DFT results

Within r2SCAN meta-GGA, rhombohedral Cs$_{3}$Rb$_{2}$CuSb$_{2}$ (cesium rubidium copper antimonide) (R-3m) is found to have a cell parameter a of 6.353 Å, a lattice parameter c of 29.02 Å, a density of 4.307 g cm⁻³, a ⟨d$_{NN}$⟩ of 3.301 Å, a min. Cs–1NN distance of 3.738 Å and a largest Cs–ligand distance in the first coordination shell of 4.554 Å.
monoclinic GaAlS$_{2}$Se (Cm) (uniaxial [010] strain of -2.4%) was studied in r2SCAN meta-GGA, where its cell parameter a equals 12.43 Å, its lattice constant b equals 3.658 Å, its lattice parameter c equals 5.531 Å, its density equals 3.506 g cm⁻³, its ⟨d$_{NN}$⟩ equals 2.256 Å and its min. S–1NN distance equals 2.180 Å.
Within DFT (PBEsol), tetragonal HfV$_{2}$InC (hafnium vanadium indium carbide) (P4/mmm) is found to have a volume of 14.6 Å³/atom.
tetragonal AgCu$_{2}$SbTe$_{4}$ (I-42m) (under 6 GPa) was studied in DFT (PBEsol), where its average DOS within approximately ±0.2 eV of the Fermi level equals 0.193 states/eV per atom.
Within DFT (PBEsol), monoclinic CsRbLi$_{2}$SnSe$_{4}$ (P2) is found to have an isotropic aggregate V$_{S}$ of 1.440 km/s and a Debye temperature derived from elastic moduli of 153.5 K.
monoclinic SiAs (under 6 GPa) was studied in HSE06+D3(BJ), where its calculated energy band gap equals 0.50 eV. In the lab, SiAs (C2/m) at ambient pressure shows a band gap of 1.45 eV (powder, diffuse reflectance).
monoclinic K$_{2}$Te$_{5}$ (potassium telluride) (C2/m) was studied in r2SCAN meta-GGA, where its electron effective mass m* equals 0.17 m₀.
cubic intermetallic Hf$_{3}$Zn (Pm-3m) was studied in HSE06 hybrid DFT, where its heat of formation equals 0.00 eV/atom.
Within HSE06 hybrid DFT, tetragonal intermetallic Ag$_{3}$CoAl$_{4}$ (P4/mmm) is found to have a volume of 15.3 Å³/atom.
Within r2SCAN+D3(BJ)-ATM, ZnSe (zinc selenide) (uniaxial [001] strain of -3%) is found to have an energy relative to the unstrained structure of 3.107 meV atom⁻¹ and a uniaxial normal stress (compression negative) of -1.417 GPa.
orthorhombic Mg$_{4}$Bi$_{2}$AsPO$_{12}$ (Amm2) (under 1.5 GPa) was studied in SOGGA, where its volume equals 12.4 Å³/atom.
Within SevenNet-0 (machine-learned potential), cubic MgSiF$_{6}$ (Fm-3m) is found to have a heat of formation of -3.29 eV/atom.